Calculated properties

In the lab, Cu2HgI4 (I-42m) shows a band gap of 1.96 eV (film, optical measurement). According to DFT-LDA, β-Cu2HgI4 in I-42m, tetragonal (-1.2% uniaxial strain along [110]) has a calculated bandgap energy of 0.25 eV.
At the r²SCAN+rVV10 level, Sr3Zr2RuO9 in P4/mmm shows a calculated bandgap energy of 0.00 eV.
At the DFT-LDA level, MnCoPd3Pt3 in P-4m2, tetragonal shows a calculated bandgap energy of 0.00 eV.
According to DFT-LDA, tsumoite (BiTe) (+2.4% biaxial strain in the (0001) plane, other dimensions held) has a calculated bandgap energy of 0.00 eV.
At the HSE06@PBE level, an ultrathin sheet of In4TeSeS2 (-1% uniaxial strain in its plane, at right angles to a shortest lattice vector) shows a calculated bandgap energy of 2.16 eV.
At the GW (G0W0@PBE) level, TiSiC2 in R3m, rhombohedral shows a calculated bandgap energy of 1.75 eV.
At the DFT-LDA level, NbTaN2 in P-6m2, hexagonal (on the lattice of HfTaN2) shows a calculated bandgap energy of 0.00 eV.
As measured, In0.5Ga0.5N (alloy, wurtzite, P63mc) has a band gap of 1.75 eV (film, 295 K, optical absorption). At the DFT (PBEsol) level, InGaN2 in P-4m2, tetragonal (+5.4% shear strain between [110] and [001]) shows a calculated bandgap energy of 0.22 eV.
According to HSE06 hybrid DFT, Ga2SiTe in P3m1 has a calculated bandgap energy of 0.22 eV.
Measurements on Cu3Sn (Cmcm) find a band gap of 0 eV (metallic, no gap). At the rSCAN level, Cu3Sn in P63/mmc, hexagonal shows a calculated bandgap energy of 0.00 eV.
According to B3LYP, LiSbSe2 in Cm, monoclinic (+3% biaxial strain in the (001) plane) (remark: doubtful: the step to a band edge, which was taken from another method's bands, may not hold here) has a calculated bandgap energy of 0.94 eV.
In the lab, AgSbSe2 (Fm-3m) at ambient pressure shows a band gap of 0.58 eV (298 K). According to WC, AgSbSe2 in P3m1, trigonal (at 6 GPa) has a calculated bandgap energy of 0.21 eV.